In experiments on LiNiPO4 (Pnma), the optical gap is 5.1 eV (powder, main absorption edge in diffuse reflectance). At the GGA-PBE level, LiNiPO4 in R-3 (remark: doubtful) shows a calculated E_g of 1.66 eV. At the r²SCAN level, In2GaAlO6 in No. 8 (+1% biaxial strain in the (001) plane) shows a calculated E_g of 2.02 eV. At the vdW-DF-C09 level, NbOS in No. 65 shows a calculated E_g of 0.00 eV. In experiments on TaO2 (P42/mnm), the band gap is 0.3 eV (film, spectroscopic ellipsometry). According to revTPSS, rutile-type tantalum dioxide (at 6 GPa) has a calculated E_g of 0.00 eV. At the HSE level, Cd4S2SeTe in No. 156 (P3m1 order with 10% unlike pairs) shows a calculated E_g of 0.66 eV. Experiment gives FeB (Pnma) a band gap of 0 eV (a metal, no gap). At the GGA-PBE level, beta-FeB in Pnma (spins alternating (010) planes) shows a calculated E_g of 0.00 eV. According to GGA-PBE, GeSiCSn in No. 8 (-0.75% biaxial strain in the (100) plane) has a calculated E_g of 0.00 eV. At the GGA-PBEsol level, ordered Ge2.5Si0.5C in No. 160 (-2% biaxial strain in the (0001) plane) shows a calculated E_g of 0.00 eV. At the B3LYP level, BaSnZr2O6 in No. 123 shows a calculated E_g of 4.62 eV. At the PBE+U level, TiSi2O6 in No. 21 shows a calculated E_g of 4.23 eV. According to r²SCAN, Na4SnO3 in No. 9 (-0.8% biaxial strain in the (100) plane) has a calculated E_g of 2.14 eV. At the LDA level, Cd4SSe2Te in No. 6 (+2% biaxial strain in the (001) plane) (remark: doubtful: the gap is so narrow that the bands may be crossed or inverted) shows a calculated E_g of 0.07 eV.